Task: estimate the rVV10 result for TaHfSeTe3 [Pm, monoclinic] (+1% biaxial strain in the (001) plane).
Answer: volume 28.6 Å³ per atom

Q: What does DFT (PBEsol) give for Hg2SeTe [Pmmn, orthorhombic]?
A: The reflectance at 589 nm is 54.84 %, the refractive index at 589 nm is 4.697, the extinction coefficient at 589 nm is 3.025, the refractive index at 193 nm is 1.023 and the extinction coefficient at 193 nm is 1.507.

Task: estimate the BEEF-vdW result for SiP4Se7 [P-3m1, trigonal].
Answer: bulk modulus 19 GPa

Q: What does DFT (PBEsol) give for Ru3Fe [I4/mmm, tetragonal] (remark: not the ground state)?
A: The elastic constant C12 is 214.7 GPa, the elastic constant C13 is 192.9 GPa, the elastic constant C33 is 381.8 GPa, the elastic constant C44 is 222.3 GPa, the largest spin moment on one atom is 1.217 μB and the Poisson's ratio (Hill average) is 0.240.

Task: estimate the hybrid DFT (HSE06) result for Pd2HfSe6 [C2/m, monoclinic].
Answer: calculated band gap 0.30 eV

Task: estimate the DFT (r2SCAN) result for CaSrSe4 [P4/nbm, tetragonal].
Answer: onset of strong absorption (10 per μm) 2.405 eV, reflectance at 589 nm 26.32 %, refractive index at 589 nm 3.103, refractive index at 193 nm 2.320 and extinction coefficient at 193 nm 1.486

Task: estimate the hybrid DFT (HSE06) result for UNaK2F6 [Fm-3m, cubic] (remark: doubtful).
Answer: calculated band gap 0.00 eV

Q: What does rev-vdW-DF2 give for Pt3TeS3Se2 [P3m1, trigonal] (-3% biaxial strain in the (0001) plane, other dimensions held)?
A: The density of states within about 0.2 eV of the Fermi level is 0.270 states/eV per atom, the energy relative to the unstrained cell is 29.26 meV/atom and the mean in-plane stress, positive in tension is -8.306 GPa.

When unstrained GaCuS2 (I-42d) is measured, the electron mass is 0.13 m_e (phase-shift-difference).
Task: estimate the DFT (LDA) result for chalcopyrite GaCuS2 (+1.5% uniaxial strain along [100], other dimensions held).
Answer: electron effective mass 0.14 electron masses

Measurements on C6H4S4 (P21/c) find a volume of 13.96 Å³/atom (150 K, diffraction).
Q: What does rVV10 give for C6H4S4 [P21/c, monoclinic]?
A: The volume is 13.6 Å³ per atom.

Task: estimate the DFT (r2SCAN) result for In2Sc3YN6 [Amm2, orthorhombic] (-1.2% biaxial strain in the (001) plane).
Answer: longest distance from In to its first shell of neighbours 2.460 Å and strain normal to the (001) plane 0.995 %

As measured, IrV3 (Pm-3n) has a = 4.785 Å (Cr3Si type).
Q: What does DFT (r2SCAN) give for A15 IrV3 [Pm-3n, cubic]?
A: The lattice constant a is 4.761 Å, the density is 10.62 g/cm³ and the mean distance to the nearest neighbour is 2.451 Å.

Q: What does hybrid DFT (HSE06) give for Co2NiGe [P4/mmm] (remark: doubtful)?
A: The lowest optical phonon at the zone centre (negative if imaginary) is 162.6 cm⁻¹.

Q: What does DFT (LDA) give for Ba2Zr2S5 [P4/mmm] (remark: doubtful: it includes the strain energy of another functional's geometry)?
A: The formation energy is -1.89 eV per atom.

Q: What does PET-MAD-S 1.6 (machine-learned potential) give for IrGa4Al [I4/mcm] (remark: without LO-TO splitting)?
A: The highest zone-center phonon is 443 cm⁻¹.

Q: What does MACE-MPA-0 (machine-learned potential) give for GaScY6N8 [P2/m, monoclinic] (+3% biaxial strain in the (001) plane, other dimensions held)?
A: The energy relative to the unstrained cell is 28.06 meV/atom and the mean in-plane stress, positive in tension is 10.07 GPa.

Q: What does PBEsol+DMFT give for AuPdSb2 [P-3m1, trigonal] (at 4 GPa)?
A: The largest lasting moment of a d shell in the paramagnet is 0.014 μB, the largest instantaneous moment of a d shell is 0.722 μB and the mass enhancement of the quasiparticles is 1.006.

Task: estimate the r2SCAN+D3(BJ) result for C4H10Se [P1].
Answer: hole mass (harmonic mean over directions) 3.572 m_e

Q: What does rMS-RPBEl give for Au3Ge [I4/mmm]?
A: The volume is 17.3 Å³ per atom.

Q: What does DFT (PBEsol) give for Ce3Pt4Ge2Si2 [Immm] (at 6 GPa)?
A: The volume is 18.3 Å³ per atom.

Task: estimate the SevenNet-l3i5 (machine-learned potential) result for Cu4Pt3Co [C2/m, monoclinic] (remark: without LO-TO splitting).
Answer: highest zone-center phonon 257 cm⁻¹

Task: estimate the DFT (r2SCAN) result for Ta4SnC2Se [P-6m2].
Answer: density of states within about 0.2 eV of the Fermi level 0.364 states/eV per atom

Task: estimate the r2SCANh result for Al3BAs3Sb [Amm2, orthorhombic].
Answer: calculated band gap 1.49 eV

Q: What does MACE-MPA-0 (machine-learned potential) give for In4GaN5 [R-3m]?
A: The volume is 12.3 Å³ per atom.

Task: estimate the hybrid DFT (HSE06) result for CuVTi [Cmmm, orthorhombic] (remark: without LO-TO splitting).
Answer: highest zone-center phonon 341 cm⁻¹

Q: What does hybrid DFT (HSE06) give for Bi2Sr3 [R-3c, rhombohedral] (remark: doubtful: it includes the strain energy of another functional's geometry)?
A: The formation energy is -0.97 eV per atom.

Q: What does r2SCAN+rVV10 give for Au2Ag4Pd3Mn2 [C2/m, monoclinic] (spins alternating (001) planes)?
A: The density of states within about 0.4 eV of the Fermi level is 0.351 states/eV per atom and the largest spin moment on one atom is 4.392 μB.

Task: estimate the WC result for Ir3Fe2 [C2/m, monoclinic] (spins parallel).
Answer: density of states within about 0.4 eV of the Fermi level 1.105 states/eV per atom, spin polarisation near the Fermi level -0.49 % and largest spin moment on one atom 2.422 μB

Task: estimate the DFT (r2SCAN) result for Ga3Au4MgCa2 [P-4m2, tetragonal].
Answer: formation energy -0.63 eV per atom

Task: estimate the DFT (r2SCAN) result for Ta4Au [Fmmm].
Answer: volume 17.9 Å³ per atom

Task: estimate the MACE-MPA-0 (machine-learned potential) result for MgAs4O8 [P-1, triclinic].
Answer: bulk modulus 33 GPa

Q: What does PET-OMat-S (machine-learned potential) give for PdNa2S2 [Cmc21, orthorhombic]?
A: The lowest optical phonon at the zone centre (negative if imaginary) is 31.71 cm⁻¹.